DFT results

wurtzite HgS
functional: PET-MAD-S 1.6 (machine-learned potential)
elastic stiffness constant C44: 10.44 GPa
VRH Poisson's ratio: 0.390
speed of sound (longitudinal, polycrystalline): 3.104 km/s
isotropic aggregate V_S: 1.318 km/s
Debye temperature from elastic constants: 149.4 K
observed: HgS (cinnabar, P3121): longitudinal speed of sound 2.4 km/s, transverse speed of sound 1.27 km/s; HgS (phase not stated): Debye temperature 152 K (calorimetric, extrapolated to 0 K)

ordered InGa0.5Al0.5Se3 (P-6m2, no. 187)
functional: GGA-PBEsol
elastic stiffness constant C44: 28.95 GPa
VRH Poisson's ratio: 0.363
speed of sound (longitudinal, polycrystalline): 4.046 km/s
isotropic aggregate V_S: 1.875 km/s
Debye temperature from elastic constants: 216.9 K

CaSm (R-3m, no. 166)
functional: MACE-MPA-0 (machine-learned potential)
elastic stiffness constant C44: 11.71 GPa
VRH Poisson's ratio: 0.238
speed of sound (longitudinal, polycrystalline): 3.032 km/s
isotropic aggregate V_S: 1.778 km/s
Debye temperature from elastic constants: 176.8 K

NaLaMn2O6 (P4/mmm)
functional: MACE-MPA-0 (machine-learned potential)
remark: not the ground state
elastic stiffness constant C44: 67.18 GPa

ordered InP0.25Sb0.75 (P-4m2, no. 115), cell parameters taken from In4AsSb3
functional: GGA-PBEsol
elastic stiffness constant C44: 28.39 GPa
VRH Poisson's ratio: 0.274
speed of sound (longitudinal, polycrystalline): 3.631 km/s
isotropic aggregate V_S: 2.026 km/s
Debye temperature from elastic constants: 209.4 K

ordered InTe0.5Se0.5 (R3m, no. 160)
functional: rev-vdW-DF2
remark: doubtful
elastic stiffness constant C44: 8.79 GPa
VRH Poisson's ratio: 0.274

WMoNi3Al7 (P312)
functional: EAM (force field)
remark: doubtful: it relaxed to a cell whose proportions differ from the given one's by over 8%
elastic stiffness constant C44: 28.29 GPa
VRH Poisson's ratio: 0.327
speed of sound (longitudinal, polycrystalline): 4.704 km/s
isotropic aggregate V_S: 2.383 km/s
Debye temperature from elastic constants: 320.9 K

MoN3Ti2 (P-3m1, no. 164)
functional: MACE-MPA-0 (machine-learned potential)
elastic stiffness constant C44: 157.4 GPa
VRH Poisson's ratio: 0.321
speed of sound (longitudinal, polycrystalline): 7.703 km/s
isotropic aggregate V_S: 3.957 km/s
Debye temperature from elastic constants: 616.7 K

In3La (P4/mmm, no. 123), cell parameters taken from Li3La
functional: GGA-PBE
elastic stiffness constant C44: 18.29 GPa
VRH Poisson's ratio: 0.302
speed of sound (longitudinal, polycrystalline): 3.444 km/s
isotropic aggregate V_S: 1.836 km/s
Debye temperature from elastic constants: 203.9 K
observed: unstrained In3La (Pm-3m): Debye temperature 194 K (calorimetric, specific heat at 1.5-4.2 K)

CdCo3O4 (P3m1, no. 156)
functional: PET-OMat-S (machine-learned potential)
remark: not the ground state
elastic stiffness constant C44: 20.51 GPa
VRH Poisson's ratio: 0.403
speed of sound (longitudinal, polycrystalline): 5.140 km/s
isotropic aggregate V_S: 2.071 km/s
Debye temperature from elastic constants: 293.9 K

Mg2Zn3O5 (R3m)
functional: rigid-ion Morse (force field)
elastic stiffness constant C44: 29.95 GPa
VRH Poisson's ratio: 0.385
speed of sound (longitudinal, polycrystalline): 6.364 km/s
isotropic aggregate V_S: 2.753 km/s
Debye temperature from elastic constants: 406.4 K

NiO (R-3m, no. 166)
functional: WC
elastic stiffness constant C44: 98.34 GPa
largest atomic spin magnetic moment: 1.325 Bohr magnetons
VRH Poisson's ratio: 0.348
speed of sound (longitudinal, polycrystalline): 6.689 km/s
isotropic aggregate V_S: 3.233 km/s
Debye temperature from elastic constants: 524.0 K
observed: ordered moment 1.94 μB (for Ni, 2 K, neutron powder diffraction), Poisson's ratio 0.28 (single crystal, 298 K, Voigt-Reuss-Hill average of measured pseudocubic elastic constants), longitudinal speed of sound 6.58 km/s (trigonal, single crystal, 296 K, Hill average from single-crystal constants, ultrasonic pulse), transverse speed of sound 3.651 km/s (trigonal, single crystal, 296 K, Hill average from single-crystal constants, ultrasonic pulse), Debye temperature 571.8 K (trigonal, single crystal, 300 K, from elastic constants, ultrasonic pulse)